First-principles data

* Zn2GaAl3O8 (R-3m, no. 166), neutral missing Zn atom (v_Zn), cell size N_atoms = 28: PBE+U calculated largest energy gap near the Fermi level 3.301 eV, calculated energy of the lowest unoccupied state relative to the highest occupied state 0.000 eV
* germanium dioxide (P43212, no. 96): PBE calculated largest energy gap near the Fermi level 3.118 eV, calculated energy of the lowest unoccupied state relative to the highest occupied state 3.118 eV; vs measured: GeO2 (rutile, P42/mnm): band gap 4.68 eV (10 K, optical absorption)
* tetragonal rutile tin dioxide, neutral native O interstitial (O_i), cell size N_atoms = 24: HSE06@PBE calculated largest energy gap near the Fermi level 2.776 eV, calculated energy of the lowest unoccupied state relative to the highest occupied state 2.776 eV; vs measured: SnO2 (P42/mnm): band gap 3.5 eV (n-type electrode)
* HfO2 (P42/nmc), Lu substituting for Hf, 1 in 8: LAK calculated largest energy gap near the Fermi level 5.412 eV, calculated energy of the lowest unoccupied state relative to the highest occupied state 0.000 eV; vs measured: undoped HfO2 (phase not stated): band gap 5.8 eV (approximate)
* YAlN2 (R-3m, no. 166): PBE0 calculated largest energy gap near the Fermi level 2.451 eV, calculated energy of the lowest unoccupied state relative to the highest occupied state 2.451 eV
* In3Ga3As5Sb (P3m1, no. 156), neutral missing Ga atom (v_Ga) (site 2 of 3), cell size N_atoms = 36: HSE06 (remark: doubtful: the run may have ended in a false, metastable or unconverged electronic or spin state) calculated largest energy gap near the Fermi level 0.249 eV, calculated energy of the lowest unoccupied state relative to the highest occupied state 0.000 eV, total spin moment per cell 0.173 Bohr magnetons, maximum site-projected spin moment 0.003 Bohr magnetons
* Al4TeSe2S (P3m1, no. 156): PBE+D3(BJ) calculated largest energy gap near the Fermi level 0.747 eV, calculated energy of the lowest unoccupied state relative to the highest occupied state 0.747 eV
* GeSiO4 (Cmmm, no. 65), neutral missing Si atom (v_Si), cell size N_atoms = 24: vdW-DF-cx (remark: doubtful: the moment doesn't fit the electron count, so bands are partly filled on this k-mesh) calculated largest energy gap near the Fermi level 3.003 eV, calculated energy of the lowest unoccupied state relative to the highest occupied state 0.000 eV
* gallium telluride, Te-site Br (Br_Te) in a sheet, 1 in every 18 substituted: PBE+D3 calculated largest energy gap near the Fermi level 1.338 eV, calculated energy of the lowest unoccupied state relative to the highest occupied state 0.000 eV
* β-silicon nitride (P63/m, no. 176), Si-site Sb (Sb_Si), 1 in every 12 substituted: revPBE+D3(BJ) calculated largest energy gap near the Fermi level 1.913 eV, calculated energy of the lowest unoccupied state relative to the highest occupied state 0.000 eV; vs measured: undoped Si3N4 (amorphous): band gap 5.0 eV (stoichiometric)
* Ag2O3 (Fdd2): r2SCAN calculated largest energy gap near the Fermi level 0.711 eV, calculated energy of the lowest unoccupied state relative to the highest occupied state 0.711 eV
* GeSiN2O (Cm), Ga substituting for Si, 25% Ga: r2SCAN (remark: doubtful) calculated largest energy gap near the Fermi level 3.181 eV